DFT results

BaLa2InN (P4/mmm); BLYP; calculated bandgap: 0.00 eV
In2GaAl2P5 (I-4m2); r2SCAN meta-GGA; E_form: -0.53 eV/atom
Ni2Ge3O8 (C2/m); PBEsol+U (remark: doubtful); hole effective mass (harmonic mean over directions): 1.626 m_e
CsRbTeF6 (P3), +0.5% biaxial strain in the (0001) plane; SevenNet-l3i5 (machine-learned potential); mean atomic volume: 20.2 Å³/atom
cubic CdS (F4̄3m, #216), -0.75% uniaxial strain along [111]; DD-r²SCANH; calculated bandgap: 2.42 eV; vs expt.: unstrained CdS (sphalerite, F-43m): band gap = 2.42 eV (298 K)
Cs₂CaSe₂ (Ibam, #72); r2SCAN meta-GGA; E_form: -1.67 eV/atom
NaNO₂ (Imm2, #44); MS-B86bl; calculated lowest direct bandgap: 3.054 eV; vs expt.: optical gap = 3.22 eV (77 K, optical absorption onset)
Mg₂Co₃In (Cmmm, #65), on the lattice of Mg2Rh3In; optB88-vdW; calculated bandgap: 0.00 eV